The (021) surface of Nb3GaSi (Cmmm) was studied in r2SCAN, where its surface energy σ equals 2.46 J/m². monoclinic YZr4N4 (C2/m, #12) was studied in r2SCAN, where its heat of formation equals -1.73 eV per atom. Pd6Au5As (P4mm) was studied in r2SCAN, where its heat of formation equals -0.12 eV per atom. Within r2SCAN, rhombohedral Cd5SeS4 (R3m, #160) is found to have a heat of formation of -0.79 eV per atom. Experiment gives K2Cd(SeO4)2·2H2O (P-1) a volume of 13.14 Å³/atom (diffraction). triclinic K2Cd(SeO4)2·2H2O (P-1, #2) was studied in r2SCAN, where its volume equals 13.1 Å^3/atom. Cd4TeS3 (R3m) was studied in the study of doping limits (r2SCAN+rVV10, against HSE06's band edges), where its n-type doping limit below the CBM equals -0.53 eV, its p-type dopability limit above the valence band edge equals -0.72 eV and its max(n-type doping limit below CBM, p-type doping limit above VBM) equals -0.53 eV. Within r2SCAN, Y2Rh2Al (Immm) is found to have a heat of formation of -0.94 eV per atom. Within r2SCAN, orthorhombic Ti18Si36N (Amm2, #38) (spin-paired calculation) is found to have a ρ of 4.04 g cm⁻³, a cohesive energy (E_coh) of 5.17 eV per atom and a total DOS at the Fermi energy of 0.286 per eV per atom.